r2SCAN meta-GGA run on CoVWN4 [P1] finished: maximum local moment m_max = 1.98 Bohr magnetons, saturation magnetization = 0.20 T, unsigned degree of spin polarisation at EF = 23 %, min(E_non-FM) − EFM = 17 meV per magnetic atom
r2SCAN meta-GGA run on MnInAl2 [P4/nmm] (remark: the magnetic order is undecided) finished: maximum local moment m_max = 3.22 Bohr magnetons, saturation magnetization = 0.00 T, unsigned degree of spin polarisation at EF = 0.00 %, min(E_non-FM) − EFM = -36 meV per magnetic atom
r²SCAN+U run on Be4MnO5 [Cmc2_1] finished: maximum local moment m_max = 3.91 Bohr magnetons, saturation magnetization = 0.00 T, min(E_non-FM) − EFM = -255 meV per magnetic atom
r2SCAN meta-GGA run on Ru3Si [P6_3/mmc] finished: maximum local moment m_max = 0.57 Bohr magnetons, saturation magnetization = 0.39 T, unsigned degree of spin polarisation at EF = 11 %, min(E_non-FM) − EFM = 16 meV per magnetic atom
r2SCAN meta-GGA run on Sc2V6Ru16ZnGe3Sb4 [R-3m] finished: maximum local moment m_max = 1.06 Bohr magnetons, saturation magnetization = 0.00 T, min(E_non-FM) − EFM = -2 meV per magnetic atom
r²SCAN+U run on CuO [P3_121] finished: maximum local moment m_max = 0.64 Bohr magnetons, saturation magnetization = 0.00 T, min(E_non-FM) − EFM = -46.4 meV per magnetic atom; vs expt.: CuO (C2/c): ordered moment = 0.65 μB (for Cu)
r²SCAN+U run on MgPdV2O6 [P1] finished: maximum local moment m_max = 0.76 Bohr magnetons, saturation magnetization = 0.00 T, min(E_non-FM) − EFM = -1 meV per magnetic atom
r2SCAN meta-GGA run on Ca2TaTe4 [Immm] (remark: the magnetic order is undecided) finished: maximum local moment m_max = 0.72 Bohr magnetons, saturation magnetization = 0.05 T, unsigned degree of spin polarisation at EF = 100 %, min(E_non-FM) − EFM = 2 meV per magnetic atom
GGA-PBEsol run on CoZn [Pnma] finished: maximum local moment m_max = 1.31 Bohr magnetons, saturation magnetization = 0.63 T, unsigned degree of spin polarisation at EF = 66 %, min(E_non-FM) − EFM = 41 meV per magnetic atom
r2SCAN meta-GGA run on Cu3MoO6 [P-1] finished: maximum local moment m_max = 0.60 Bohr magnetons, saturation magnetization = 0.00 T, min(E_non-FM) − EFM = -43 meV per magnetic atom
r²SCAN+U+rVV10 run on Ni2Fe2O3(SeO3)2 [P321] finished: maximum local moment m_max = 3.85 Bohr magnetons, saturation magnetization = 0.00 T, min(E_non-FM) − EFM = -137 meV per magnetic atom
r2SCAN meta-GGA run on Cu2RuO5 [P2/m] (remark: the magnetic order is undecided) finished: maximum local moment m_max = 0.66 Bohr magnetons, saturation magnetization = 0.06 T, unsigned degree of spin polarisation at EF = 41 %
r2SCAN meta-GGA run on Sc4Si3 [Pmc2_1] (remark: the magnetic order is undecided) finished: maximum local moment m_max = 0.21 Bohr magnetons, saturation magnetization = 0.09 T, unsigned degree of spin polarisation at EF = 21 %, min(E_non-FM) − EFM = 2 meV per magnetic atom
r²SCAN+U run on Fe2W3O12 [Pc] finished: maximum local moment m_max = 3.68 Bohr magnetons, saturation magnetization = 0.00 T, min(E_non-FM) − EFM = -173 meV per magnetic atom
r2SCAN meta-GGA run on HfTi2Fe2Rh3Sn3 [Imm2] finished: maximum local moment m_max = 2.38 Bohr magnetons, saturation magnetization = 0.00 T, unsigned degree of spin polarisation at EF = 0.00 %, min(E_non-FM) − EFM = -132 meV per magnetic atom
r2SCAN meta-GGA run on SrBi2NiSe5 [P2_1/c] finished: maximum local moment m_max = 1.40 Bohr magnetons, saturation magnetization = 0.00 T, min(E_non-FM) − EFM = -14 meV per magnetic atom
HSE06 hybrid DFT run on Cu3(PO4)2 [P2_1/c] finished: maximum local moment m_max = 0.79 Bohr magnetons, saturation magnetization = 0.00 T, min(E_non-FM) − EFM = -2 meV per magnetic atom; vs expt.: Cu3(PO4)2 (P-1): ordered moment = 0.68 μB (for Cu)
r²SCAN+rVV10 run on Zn2Nb2Se5 [P3m1] (remark: the magnetic order is undecided) finished: maximum local moment m_max = 0.17 Bohr magnetons, saturation magnetization = 0.00 T, unsigned degree of spin polarisation at EF = 0.00 %, min(E_non-FM) − EFM = -1 meV per magnetic atom
r²SCAN+U run on BiWO4 [P2/c] finished: maximum local moment m_max = 0.40 Bohr magnetons, saturation magnetization = 0.00 T, min(E_non-FM) − EFM = -12.5 meV per magnetic atom
r2SCAN meta-GGA run on Li2MnSiO4(O2) [P2_1/m] finished: maximum local moment m_max = 2.49 Bohr magnetons, saturation magnetization = 0.00 T, min(E_non-FM) − EFM = -15 meV per magnetic atom
r2SCAN meta-GGA run on TiIrO4 [P2/c] finished: maximum local moment m_max = 0.36 Bohr magnetons, saturation magnetization = 0.00 T, unsigned degree of spin polarisation at EF = 0.00 %, min(E_non-FM) − EFM = -30 meV per magnetic atom
r²SCAN+U run on InTiF4 [P21] (remark: the magnetic order is undecided) finished: maximum local moment m_max = 0.72 Bohr magnetons, saturation magnetization = 0.11 T, min(E_non-FM) − EFM = 0.0 meV per magnetic atom
r²SCAN+rVV10 run on Pt2Se [Pm] (remark: the magnetic order is undecided) finished: maximum local moment m_max = 0.16 Bohr magnetons, saturation magnetization = 0.02 T, unsigned degree of spin polarisation at EF = 3 %, min(E_non-FM) − EFM = 0.0 meV per magnetic atom
r²SCAN+rVV10 run on FeTe [P63/mmc] finished: maximum local moment m_max = 3.03 Bohr magnetons, saturation magnetization = 0.00 T, unsigned degree of spin polarisation at EF = 0.00 %, min(E_non-FM) − EFM = -86.5 meV per magnetic atom; vs expt.: FeTe (P4/nmm): ordered moment = 2 μB (for Fe, approximate value, slight excess Fe, neutron diffraction)
r²SCAN+U run on MgW2O6 [C2/c] finished: maximum local moment m_max = 0.51 Bohr magnetons, saturation magnetization = 0.24 T, min(E_non-FM) − EFM = 3 meV per magnetic atom
r²SCAN+rVV10 run on BiRuTaO7 [P-1] finished: maximum local moment m_max = 1.38 Bohr magnetons, saturation magnetization = 0.00 T, min(E_non-FM) − EFM = -131.6 meV per magnetic atom
r2SCAN meta-GGA run on Ti2NiPd [Pmm2] (remark: the magnetic order is undecided) finished: maximum local moment m_max = 0.29 Bohr magnetons, saturation magnetization = 0.00 T, unsigned degree of spin polarisation at EF = 0.00 %, min(E_non-FM) − EFM = -2 meV per magnetic atom
r²SCAN+rVV10 run on CrTaMo4Te6 [Pm] finished: maximum local moment m_max = 2.66 Bohr magnetons, saturation magnetization = 0.00 T, unsigned degree of spin polarisation at EF = 0.00 %, min(E_non-FM) − EFM = -50 meV per magnetic atom
r²SCAN+rVV10 run on ScCoBi7 [P63/mmc] (remark: the magnetic order is undecided) finished: maximum local moment m_max = 0.54 Bohr magnetons, saturation magnetization = 0.00 T, unsigned degree of spin polarisation at EF = 0.00 %, min(E_non-FM) − EFM = -2 meV per magnetic atom
r2SCAN meta-GGA run on Co3Ni [Pm-3m] finished: maximum local moment m_max = 1.99 Bohr magnetons, saturation magnetization = 1.71 T, unsigned degree of spin polarisation at EF = 67 %, min(E_non-FM) − EFM = 172 meV per magnetic atom
r2SCAN meta-GGA run on La3V4O12 [I4/mmm] finished: maximum local moment m_max = 0.89 Bohr magnetons, saturation magnetization = 0.00 T, unsigned degree of spin polarisation at EF = 0.00 %, min(E_non-FM) − EFM = -39 meV per magnetic atom
r2SCAN meta-GGA run on Mn3Ir4Ge [R-3m] finished: maximum local moment m_max = 3.70 Bohr magnetons, saturation magnetization = 0.00 T, unsigned degree of spin polarisation at EF = 0.00 %, min(E_non-FM) − EFM = -182 meV per magnetic atom